Crystal	Space group	Case	Theory	Result	lab value
BaNa<sub>4</sub>Se<sub>6</sub>Si<sub>2</sub>	C2	-	r2SCAN+rVV10	Ba 5p PDOS per atom integrated over occupied states 6.0; Ba 5p-band center vs. VBM (occupied states) -12.11 eV; Si 3p PDOS per atom integrated over occupied states 2.4; Se 4p PDOS per atom integrated over occupied states 5.0; Se 4p-band center vs. VBM (occupied states) -1.61 eV	-
AsBrO<sub>8</sub>P<sub>2</sub>	C2/m	-	r2SCAN	effective hole mass 19° away from the [101] direction 3.1 m0; hole effective mass along the b axis 3.9 m0; effective hole mass 14° away from the [10−1] direction 19 m0	-
CoO<sub>8</sub>RbS<sub>2</sub>	P-1	-	r2SCAN+U	effective mass of electrons at an angle of 8° to [110] 31 m0	-
HCFC-31 (CH<sub>2</sub>ClF)	P2<sub>1</sub>	-	r2SCAN+rVV10	elastic stiffness constant C<sub>44</sub> 7.1 GPa; elastic stiffness constant C<sub>55</sub> 8.3 GPa; elastic stiffness constant C<sub>66</sub> 5.4 GPa; elastic stiffness constant C<sub>15</sub> -1.5 GPa; elastic stiffness constant C<sub>25</sub> 0.7 GPa; elastic stiffness constant C<sub>35</sub> 0.2 GPa	-
C6H16I4N2Pb	P21/c	-	r2SCAN+rVV10	elastic stiffness constant C<sub>44</sub> 6.3 GPa; elastic stiffness constant C<sub>55</sub> 6.5 GPa; elastic stiffness constant C<sub>66</sub> 2.9 GPa; elastic stiffness constant C<sub>15</sub> 4.1 GPa; elastic stiffness constant C<sub>25</sub> -1.2 GPa; elastic stiffness constant C<sub>35</sub> -0.9 GPa	-
GePRu<sub>2</sub>Sr	I4mm	-	r2SCAN	reflectance at a wavelength of 450 nm 43 %; reflectance at a wavelength of 550 nm 39 %; reflectance at a wavelength of 633 nm 39 %; reflectance at a wavelength of 650 nm 39 %	-
Bi<sub>2</sub>O<sub>6</sub>TlY	R3	-	r2SCAN shifted to the HSE06 gap	photon energy at which the direct absorption coefficient reaches 1 μm⁻¹ 3.81 eV; computed absorption onset energy minus bandgap 0.18 eV; photon energy at which the direct absorption coefficient reaches 10 μm⁻¹ 3.82 eV; absorption coefficient at 589 nm from direct transitions 0.00 per μm; photovoltaic efficiency limit of a 0.5 μm film from direct optical transitions 0.2 %	-
CuGaTi<sub>2</sub>	P4/mmm	-	r2SCAN	Ga 4p PDOS per atom integrated over occupied states 2.5; gallium 4p band centre (filled states only, Fermi level at zero) -3.36 eV	-
PSc<sub>4</sub>Se<sub>3</sub>	I4/mmm	-	r2SCAN	ε<sub>1</sub> at 633 nm -0.34; imaginary permittivity ε″ at 633 nm 2.7	-
CeMnBr6	P-31m	-	r2SCAN+U+rVV10 shifted to the HSE06 gap	long-wavelength refractive index 2.05; high-frequency dielectric constant 4.19; real refractive index (589 nm) 2.47; double refraction at long wavelengths 0.192; birefringence at 589 nm 0.700; photon energy at which the direct absorption coefficient reaches 1 μm⁻¹ 2.12 eV	-
PdSO4	C2/c	-	r2SCAN	elastic stiffness constant C<sub>44</sub> 14.5 GPa; elastic stiffness constant C<sub>55</sub> 39.5 GPa; elastic stiffness constant C<sub>66</sub> 22.8 GPa; elastic stiffness constant C<sub>15</sub> -22.4 GPa; elastic stiffness constant C<sub>25</sub> 6.5 GPa; elastic stiffness constant C<sub>35</sub> -27.1 GPa	-
SrRuO3	C2221	-	r2SCAN	net magnetization 0.00 μ_B/atom	SrRuO3 (Pnma): net moment = 0.324 μB/atom (roughly, extrapolated to 0 K, by SQUID magnetometry, on a single crystal)
Li<sub>3</sub>Pm<sub>2</sub>Se<sub>6</sub>Tb	C2/m	-	r2SCAN shifted to the HSE06 gap	long-wavelength refractive index 2.49; high-frequency dielectric constant 6.20; real refractive index (589 nm) 2.68; double refraction at long wavelengths 0.110; birefringence at 589 nm 0.148; photon energy at which the direct absorption coefficient reaches 1 μm⁻¹ 3.25 eV	-
InMg<sub>2</sub>Rh<sub>2</sub>Sc<sub>5</sub>	P4/mbm	-	r2SCAN	ε<sub>1</sub> at 633 nm -1.4; imaginary permittivity ε″ at 633 nm 15	-
RhTe5	Cmmm	-	r2SCAN+rVV10	Bader partial charge averaged over Rh sites -0.13 e; Bader partial charge averaged over Te sites 0.03 e	-
IST (In<sub>3</sub>SbTe<sub>2</sub>)	P-3m1	121Sb Mössbauer parameters	r2SCAN+rVV10	isomer shift at Sb nuclei (InSb standard) -0.61 mm/s; eQV_zz(Sb) -0.36 mm/s	-